Computed values

r2SCAN run on scandium tantalate (space group Pc, no. 7), biaxial ε∥ = +2%, (010) plane finished: E(ε) − E(0) = 4.888 meV per atom, mean in-plane stress (negative in compression) = 4.034 GPa
rSCAN run on MoV2O8, two-dimensional crystal, +1% uniaxial strain along the shortest lattice vector finished: calculated smallest direct gap = 2.083 eV
LDA run on SnZrS3Te (space group P3m1, no. 156), biaxial ε∥ = -1.5%, (0001) plane finished: calculated bandgap energy = 0.0 eV
GFN1-xTB (tight binding) run on Ti3ZrO8 (space group C222, no. 21), biaxial ε∥ = +1.2%, (100) plane (remark: doubtful) finished: hole conductivity effective mass (directional harmonic mean) = 3.565 m_e
PBEsol run on Ta3SbO10 (space group Pmm2, no. 25), +1.2% [001] uniaxial strain finished: distance from O to its farthest first-shell neighbor = 2.244 Å, mean transverse normal strain = -0.331 %
PBEsol run on layered LiCoO2 (space group R-3m), +3% uniaxial strain along [0001] finished: atomic volume = 8 Å3/atom [lab value: unstrained LiCoO2 (R-3m): volume 8.04 Å³/atom (298 K, diffraction)]
PET-OMAD-S (machine-learned potential) run on Sc3TiN4 (space group Pm-3m) finished: compression modulus = 234 GPa
r2SCAN run on Hf2FePt3 (space group R-3m) finished: magnetization M = 0.4 μ_B/atom
PBE run on Ge3Si (space group P3m1, no. 156) finished: cell parameter a = 4.011 Å, c lattice constant = 13.18 Å, mass density = 4.448 g/cm^3, mean NN distance = 2.453 Å
PBEsol run on AuNaSe (space group P4/nmm, no. 129), same cell size and shape as NaAgSe finished: mean NN distance = 2.855 Å, mean Au-site bond distance (CN = 12) = 2.974 Å
PBE+D3(BJ) run on AgAuO8Cl2 (space group R3m, no. 160) finished: average electron effective mass = 0.50 m_e
PBE run on EuGe2-type calcium disilicide finished: near-Fermi-level density of states (DOS, window half-width ≈ 0.2 eV) = 0.181 states/eV per atom, mean magnitude of the group velocity on the Fermi surface = 6.355 10⁵ m/s
PBE run on SnGe2N4 (space group Imma, no. 74) finished: average electron effective mass = 0.13 m_e
PBE+D3(BJ) run on MoW3S8 (space group Imm2), +1.6% biaxial strain in the (001) plane finished: cell parameter a = 3.203 Å, lattice parameter b = 24.61 Å, c lattice constant = 5.439 Å, mass density = 7.002 g/cm^3, mean NN distance = 2.402 Å, shortest Mo–neighbor distance in the first coordination shell = 2.403 Å
optB88-vdW run on silver indium selenide (space group R-3m, no. 166), +2.4% strain along the [1-100] axis, no transverse cell relaxation finished: near-Fermi-level density of states (DOS, window half-width ≈ 0.2 eV) = 0.380 states/eV per atom, mean magnitude of the group velocity on the Fermi surface = 4.061 10⁵ m/s, E(ε) − E(0) = 3.898 meV per atom, longitudinal stress in uniaxial tension (+) or compression (−) = 2.163 GPa
PBE run on MgCr6Al2GaAs3 (space group P-6m2), +1% biaxial strain in the (0001) plane finished: calculated bandgap energy = 0.0 eV